tetragonal Cu2AlBSe4 (I-4, tetragonal), +3% uniaxial strain along [001]
functional: DFT-HSE06
mean lateral strain ε_lat: -1.081 %

monoclinic ordered LaTe0.25Se0.75At (Cm, monoclinic)
functional: HISS
theoretical energy gap: 3.01 eV

monoclinic ordered Na0.2K0.4Rb0.4F (C2/m, monoclinic)
functional: DFT-r2SCAN
theoretical density: 3.243 g/cc
average nearest-neighbor distance: 2.552 Å
lattice parameter a: 12.39 Å
lattice parameter b: 3.763 Å
unit cell dimension c: 9.306 Å
interaxial angle β in the conventional cell: 119.9 °

triclinic GaFeN8 (P-1, triclinic)
functional: LAK
remark: doubtful: it includes the strain energy of another functional's geometry
heat of formation: 0.57 eV per atom

rhombohedral ordered Mg0.2Hg0.8S0.8Se0.2 (R3m, rhombohedral), +1.6% biaxial strain in the (0001) plane, other dimensions held
functional: DFT-r2SCAN
remark: without LO-TO splitting
highest phonon wavenumber at q = 0 (without LO–TO splitting): 341 cm⁻¹

cubic C3S (P-43m, cubic)
functional: r2SCAN+D4
average ε_∞: 3.116
directionally averaged long-wavelength refractive index: 1.765
refractive index difference n_e − n_o: 0.000
expt.: Ca3SiO5 (alite): refractive index = 1.718 (at 589 nm); Ca3SiO5 (hatrurite, R3m): size of the birefringence = 0.006 (at 589 nm, approximate value, natural mineral)

monoclinic Ba2CuNiO4 (C2/m, monoclinic), -1% biaxial strain in the (001) plane
functional: DFT-PBEsol
mean atomic volume: 15.3 Å³ per atom

CdTi2Mo (P4/mmm), on the lattice of MgTi2Mo
functional: DFT-HSE06
D(E) averaged from about 0.2 eV below to about 0.2 eV above E_F: 0.651 states/eV per atom
average Fermi velocity: 3.341 10⁵ m/s

Ge3S5Se (R3)
functional: rVV10
remark: doubtful: the gap is so narrow that the bands may be inverted
direction-averaged hole mass m_h (harmonic mean): 0.976 mₑ

trigonal Cd6Te5Se (P31m, trigonal)
functional: TM
heat of formation: -0.36 eV per atom

cubic Ra2YMoO6 (Fm-3m, cubic)
functional: GAM
polycrystalline Poisson's ratio ν (Hill average): 0.261
polycrystalline longitudinal sound velocity: 5.379 km/s
transverse sound velocity v_t of the polycrystalline aggregate: 3.060 km/s
θ_D from the mean sound velocity: 403.5 K

monoclinic GaBr2I (C2/m, monoclinic), at 2 GPa
functional: HSE06+D3
theoretical direct band gap: 3.849 eV

Cd3Zn2Te5 (R3m)
functional: DFT-HSE06
lowest ω_opt(Γ) (< 0 if imaginary): 23.74 cm⁻¹

tetragonal Y4ZrCu (P4/mmm, tetragonal)
functional: vdW-DF2
theoretical energy gap: 0.00 eV

monoclinic CsGaSe2 (C2/c, monoclinic), at 1.5 GPa
functional: DFT-HSE06
theoretical direct band gap: 3.755 eV

Ca2AlTaO6 (Fm-3m)
functional: SevenNet-0+D3(BJ) (machine-learned potential)
bulk elastic modulus: 184 GPa

trigonal Cu2ZrP2 (P-3m1, trigonal), +1.5% uniaxial strain along [0001]
functional: DFT-r2SCAN
remark: without LO-TO splitting
highest phonon wavenumber at q = 0 (without LO–TO splitting): 343 cm⁻¹

cubic Ta3PtN (Pm-3m, cubic), on the lattice of V3PtN
functional: DFT-HSE06
remark: without LO-TO splitting
highest phonon wavenumber at q = 0 (without LO–TO splitting): 955 cm⁻¹

hexagonal ordered Mg0.75Zn0.25O (P-6m2, hexagonal), +1.5% biaxial strain in the (0001) plane
functional: DFT-PBEsol
theoretical direct band gap: 2.672 eV

MgFeNi2C (P4/mmm)
functional: PBEsol+DMFT
theoretical energy gap: 0.00 eV

delafossite LaCuO2, +1.2% biaxial strain in the (0001) plane
functional: r2SCAN+D3(BJ)-ATM+SOC
mean atomic volume: 18.2 Å³ per atom
expt.: unstrained LaCuO2 (R-3m): volume = 18.10 Å³/atom (diffraction)

trigonal BaTa2F6 (P-31m, trigonal)
functional: SevenNet-l3i5 (machine-learned potential)
lowest ω_opt(Γ) (< 0 if imaginary): 72.72 cm⁻¹

orthorhombic Mg2Ir3Zn3 (Amm2, orthorhombic)
functional: vdW-DF2
remark: doubtful: this method may have relaxed the cell to another structure than the given one
heat of formation: -0.36 eV per atom

orthorhombic ordered CsPbI1.5ClBr0.5 (Amm2, orthorhombic)
functional: DFT-r2SCAN
electron band mass: 0.21 mₑ